According to MVS, Hf1 S1 Se7 Sn3 (space group P3m1) has a calculated band gap of 1.24 eV. According to hybrid DFT (HSE06), Ir1 La1 Lu5 Te2 (space group Amm2) has a calculated band gap of 0.00 eV. At the GAM level, SbAl2NAs2 (space group Imm2) shows a calculated band gap of 0.00 eV. According to hybrid DFT (HSE06), H2 I4 K1 Rb1 (space group I422) (-1.5% uniaxial strain along [100]) has a calculated band gap of 4.68 eV. At the hybrid DFT (HSE06) level, Ga2 O2 Sc1 Y5 (space group Amm2) (+3% shear strain between [010] and [100]) shows a calculated band gap of 0.00 eV. At the hybrid DFT (HSE06) level, WP2 (space group C2/m) (+2.25% shear strain between [010] and [100]) shows a calculated band gap of 0.00 eV. As measured, unstrained WP2 (Cmc21) has a band gap of 0 eV (a metal, no gap). According to hybrid DFT (HSE06), C4 Cr1 Hf1 Zr2 (space group P-1) (P-1 order) has a calculated band gap of 0.00 eV. At the DFT (r2SCAN) level, Fe1 Hf2 Si2 (space group Immm) shows a calculated band gap of 0.00 eV. At the DFT (PBEsol) level, RbTiBr3 (space group P63/mmc) (-0.8% biaxial strain in the (11-20) plane) shows a calculated band gap of 0.00 eV. According to hybrid DFT (HSE06), Be2 S5 Se2 Zn5 (space group R3m) has a calculated band gap of 3.12 eV. At the DD-r2SCANH level, C7H5Br2NO2 (space group P-1) shows a calculated band gap of 5.01 eV. According to HSE06+D3, Al1 Ga1 Te2 (space group Cm) has a calculated band gap of 1.39 eV. According to DFT-LDA, In4PAsSb2 (space group P-4m2) has a calculated band gap of 0.00 eV. According to hybrid DFT (HSE06), Al5 Y4 Zn1 (space group Amm2) (+0.5% uniaxial strain along [100]) has a calculated band gap of 0.00 eV. According to MGGAC, Ba1 Ca2 Cd1 O8 Si2 (space group P-3m1) (on the lattice of BaCa2MgSi2O8) has a calculated band gap of 5.81 eV. According to HISS, Ta4ReTe10 (space group Cm) (+2% biaxial strain in the (001) plane, other dimensions held) has a calculated band gap of 0.00 eV. According to DFT (PBEsol), N1 Nb1 O2 Sr1 (space group Ima2) (at 5 GPa) has a calculated band gap of 1.13 eV. In experiments on N1 Nb1 O2 Sr1 (alloy, I4/mcm) at ambient pressure, the band gap is 1.9 eV (optical absorption edge). According to PBEsol+DMFT, Ag1 Ir6 Ni1 (space group P4/mmm) (on the lattice of PtAgIr6) has a calculated band gap of 0.00 eV. At the DFT (PBEsol) level, Au2 Pd1 Y4 Zn1 (space group R-3m) (-2% uniaxial strain along [11-20]) shows a calculated band gap of 0.00 eV. At the GW (G0W0@PBEsol) level, O1 Sr2 Te1 (space group P4/nmm) (at 8 GPa) shows a calculated band gap of 2.75 eV. At the DFT-LDA level, Fe1 Mg1 Sc2 (space group P4/mmm) (+2% biaxial strain in the (001) plane, other dimensions held) shows a calculated band gap of 0.00 eV. According to hybrid DFT (HSE06), scheelite-type YVO4 (space group I41/a) (at 1.5 GPa) has a calculated band gap of 4.50 eV. Experiment gives YVO4 (I41/amd) at ambient pressure a band gap of 3.7 eV (host lattice of activated phosphor). At the hybrid DFT (HSE06) level, Ag3 Nb1 Pd1 Pt1 (space group C2/m) shows a calculated band gap of 0.00 eV. According to hybrid DFT (HSE06), B4BiAsSb2 (space group Amm2) (+1.6% biaxial strain in the (001) plane, other dimensions held) has a calculated band gap of 0.97 eV.